Experimentally, LiMgBi (F-43m) has a band gap of 0.4 eV (antifluorite type). According to HSE06, half-Heusler LiMgBi (F-43m) has a calculated lowest direct bandgap of 1.12 eV, a calculated fundamental gap including spin–orbit effects of 0.48 eV and a calculated SOC-corrected minimum direct gap of 0.48 eV.

According to r²SCAN, Ca2Au3Ga4Bi (P-4m2) has a calculated density of 8.84 g/cm^3.

Measurements on MgCoCl4·8H2O (P-1) find a volume of 10.84 Å³/atom (diffraction). At the r²SCAN+U+rVV10 level, MgCoCl4·8H2O (P-1) shows an average volume per atom of 10.2 A^3/atom.

At the HSE06 level, LiCe2GaS5 (Cmc21) shows a calculated bandgap of 2.04 eV.

According to r²SCAN, TaFe4Sn (F-43m) has a plasma frequency of 1.35 eV, a root-mean-square Fermi velocity of 2.11 ×10⁵ m/s, a ρλ of 68.7 ×10⁻¹⁶ Ω m² and a degree of transport spin polarisation of 20 %.

According to r²SCAN, YNiSi (I41md) has a 4d orbital population per Y atom (occupied states) of 2.1, an occupied Y 4d band center relative to the Fermi level of -2.46 eV, a 3d orbital population per Ni atom (occupied states) of 8.9, an occupied Ni 3d band center relative to the Fermi level of -2.06 eV, a 3p orbital population per Si atom (occupied states) of 3.2 and an occupied Si 3p band center relative to the Fermi level of -2.72 eV.

According to r²SCAN+rVV10, NbP2S6 (P1) has a stiffness coefficient c11 of 76.9 GPa, a stiffness coefficient c12 of 24.3 GPa, a stiffness coefficient c13 of 2.3 GPa, a stiffness coefficient c22 of 78.8 GPa, a stiffness coefficient c23 of 3.9 GPa and a stiffness coefficient c33 of 30.0 GPa.

According to r²SCAN+rVV10, Ba3Sb2F (Cmcm) has a mean Bader charge on barium atoms of 1.34 e, a mean Bader charge on antimony atoms of -1.57 e and a mean Bader charge on fluorine atoms of -0.88 e.

According to r²SCAN, Y2CoAl3 (R-3m) has an incompressibility of 86 GPa.

At the r²SCAN level, Cu5In2S7 (C2) shows a plasma frequency of 2.76 eV, a root-mean-square Fermi velocity of 3.11 ×10⁵ m/s, a ρλ of 22.0 ×10⁻¹⁶ Ω m², a ħω_p,min of 2.56 eV, a maximum Drude plasma frequency of 2.93 eV and a figure of merit ρλ along the optimal transport axis of 18.8 ×10⁻¹⁶ Ω m².

According to r²SCAN+U, monoclinic double perovskite strontium cobalt tungstate has an electron effective mass m* of 2.80 mₑ.

According to r²SCAN, ScZn5 (P6/mmm) has an orbital-resolved DOS at EF for Sc 3d (eV⁻¹ per Sc atom) of 1.07 and an orbital-resolved DOS at EF for Zn 3d (eV⁻¹ per Zn atom) of 0.008.

According to r²SCAN, Co5Ni (Cm) has an elastic shear modulus of 90.4 GPa, a Young's modulus of elasticity of 239 GPa, a ν of 0.32, a calculated density of 9.20 g/cm^3, a bulk modulus of 225 GPa and an elastic anisotropy index Aᵁ of 0.51.

According to r²SCAN, Pd4SbAs (Cmc21) has a 4d orbital population per Pd atom (occupied states) of 9.3, an occupied Pd 4d band center relative to the Fermi level of -3.18 eV, a 5s orbital population per Sb atom (occupied states) of 1.6, an occupied Sb 5s band center relative to the Fermi level of -10.08 eV, a 5p orbital population per Sb atom (occupied states) of 3.3 and an occupied Sb 5p band center relative to the Fermi level of -4.18 eV.

According to r²SCAN+rVV10, Ba4Hf3S10 (I4/mmm) has a mean Bader charge on barium atoms of 1.54 e, a mean Bader charge on hafnium atoms of 2.25 e and a mean Bader charge on sulfur atoms of -1.29 e.

According to r²SCAN, Y3Cu2Zn7 (R-3m) has an absorption cross section per unit volume of a small sphere in water from 400 to 700 nm of 27 μm²/μm³ and an absorption cross section per unit volume of a small sphere in water from 700 to 1350 nm of 3.8 μm²/μm³.

According to r²SCAN, Gd3NSe3 (Pnma) has a band gap pressure coefficient of -67.3 meV/GPa, a calculated band gap volume deformation potential of 4.10 eV, a calculated rate of change of the minimum vertical gap with the natural logarithm of volume of 4.21 eV, a volume dependence of the magnetic moment, ∂ln m/∂ln V of 0.02 and a bulk modulus of 61.0 GPa.

At the r²SCAN level, Ca8RhAu2 (C2/m) shows a stiffness coefficient c44 of 13.5 GPa, a stiffness coefficient c55 of 12.7 GPa, a stiffness coefficient c66 of 17.0 GPa, a stiffness coefficient c15 of 4.7 GPa, a stiffness coefficient c25 of 0.6 GPa and a stiffness coefficient c35 of 2.5 GPa.

At the r²SCAN+rVV10 level, C12H16FNO4 (P-1) shows a closest H–N contact distance of 1.05 Å, a closest C–H contact distance of 1.08 Å, a closest C–O contact distance of 1.25 Å and a closest C–F contact distance of 1.36 Å.

At the r²SCAN level, Ra2CdWO6 (Fm-3m) shows an average Bader volume per Ra atom of 25.1 Å^3, an average Bader volume per Cd atom of 13.6 Å^3, an average Bader volume per W atom of 8.5 Å^3 and an average Bader volume per O atom of 13.2 Å^3.

According to r²SCAN, La3Ni4Si4 (Immm) has an average interband dielectric loss factor ε″ over the 800–2500 nm band of 31.

At the r²SCAN level, Zr2Rh2Au (P4/mbm) shows a calculated bandgap of 0.00 eV.

According to r²SCAN, Rh4Ir4Pt5 (I4/m) has an imaginary dielectric function ε2 (interband only) at 0.5 eV of 306, an imaginary dielectric function ε2 (interband only) at 0.75 eV of 121, an imaginary dielectric function ε2 (interband only) at 1 eV of 67, an imaginary dielectric function ε2 (interband only) at 1.25 eV of 50, an imaginary dielectric function ε2 (interband only) at 1.5 eV of 40 and an imaginary dielectric function ε2 (interband only) at 2 eV of 29.

According to r²SCAN + SOC, Ti2Mn3Ge (R-3m) has a spin magnetization of 0.14 T.